DFT results

[PBEsol+SOC] Mg3MnY2 [P4/mmm]: density of states within about 0.4 eV of the Fermi level = 0.979 states/eV per atom, largest spin moment on one atom = 3.624 μB, largest orbital moment on one atom, in size = 0.020 μB
[r2SCAN meta-GGA] half-Heusler BiDyPt: density of states within about 0.4 eV of the Fermi level = 1.488 states/eV per atom, spin polarisation near the Fermi level = -89.21 %, largest spin moment on one atom = 4.732 μB
[HISS] BGe2Mo6 [P-31m]: density of states within about 0.4 eV of the Fermi level = 0.426 states/eV per atom, highest zone-centre vibration of the computed cell = 661.0 cm⁻¹
[GGA-PBEsol] MoV5 [P2/m] (remark: doubtful: it relaxed to a cell whose proportions differ from the given one's by over 8%): density of states within about 0.4 eV of the Fermi level = 1.360 states/eV per atom, highest zone-centre vibration of the computed cell = 294.6 cm⁻¹
[r2SCAN meta-GGA] InNi9Sb2 [P-3m1]: density of states within about 0.4 eV of the Fermi level = 0.658 states/eV per atom
[HSE06 hybrid DFT] Ta5WCN5 [P3m1]: density of states within about 0.4 eV of the Fermi level = 0.178 states/eV per atom
[HSE06 hybrid DFT] CuMg4Zn [I422]: density of states within about 0.4 eV of the Fermi level = 0.306 states/eV per atom
[r2SCAN meta-GGA] Li4PbRh4Si3 [I4mm]: density of states within about 0.4 eV of the Fermi level = 0.217 states/eV per atom
[optB86b-vdW] InLaMgSc [Imm2]: density of states within about 0.4 eV of the Fermi level = 0.829 states/eV per atom
[HSE06 hybrid DFT] AuMoSe4 [P2/m]: density of states within about 0.4 eV of the Fermi level = 0.375 states/eV per atom, highest zone-centre vibration of the computed cell = 270.1 cm⁻¹
[GGA-PBEsol] InIr3V2 [P4/mmm]: density of states within about 0.4 eV of the Fermi level = 0.872 states/eV per atom, highest zone-centre vibration of the computed cell = 309.2 cm⁻¹
[r2SCAN meta-GGA] Sc2Co2RuIr [C2/m]: density of states within about 0.4 eV of the Fermi level = 0.758 states/eV per atom, spin polarisation near the Fermi level = -22.14 %, highest zone-centre vibration of the computed cell = 325.1 cm⁻¹, largest spin moment on one atom = 1.838 μB
[r²SCAN+SOC] FePdPt2 [P4/mmm]: density of states within about 0.4 eV of the Fermi level = 0.783 states/eV per atom, largest spin moment on one atom = 3.501 μB, largest orbital moment on one atom, in size = 0.072 μB
[revTPSS] BiHfSb [P4/nmm]: density of states within about 0.4 eV of the Fermi level = 0.344 states/eV per atom
[r²SCAN+D3(BJ)] La2RhScZn2 [I4/mmm]: density of states within about 0.4 eV of the Fermi level = 0.801 states/eV per atom
[WC] Nb3AlCN [P-3m1]: density of states within about 0.4 eV of the Fermi level = 0.434 states/eV per atom
[HSE12s] LuS4Sc2 [C2/m]: density of states within about 0.4 eV of the Fermi level = 0.242 states/eV per atom, energy of mixing from Sc3S4 and Lu3S4 in the C2/m structure = 0.042 meV/atom
[r²SCAN+D3(BJ)-ATM] ZrWSn2Se6S2 [C2/m]: density of states within about 0.4 eV of the Fermi level = 0.405 states/eV per atom
[HSEsol] AuSn [I4/mmm]: density of states within about 0.4 eV of the Fermi level = 0.415 states/eV per atom
[DFT-LDA] Bi2S3SbSc6 [C2/m]: density of states within about 0.4 eV of the Fermi level = 0.523 states/eV per atom
[DFT-LDA] Ru3ZrSi2 [P-3m1]: density of states within about 0.4 eV of the Fermi level = 0.207 states/eV per atom, energy of mixing from RuSi and RuZr in the Pm-3m structure = -38.27 meV/atom
[r²SCAN+rVV10] YMn2Si2 [Fmmm]: density of states within about 0.4 eV of the Fermi level = 0.526 states/eV per atom, spin polarisation near the Fermi level = -25.88 %, largest spin moment on one atom = 2.424 μB; vs measured: YMn2Si2 (I4/mmm): ordered moment = 2.4 μB (for Mn, 80 K, neutron powder diffraction)
[GFN1-xTB (tight binding)] C6Si5Ta [P3m1]: density of states within about 0.4 eV of the Fermi level = 0.228 states/eV per atom
[r²SCAN+SOC] BCuPt2 [Imma]: density of states within about 0.4 eV of the Fermi level = 0.341 states/eV per atom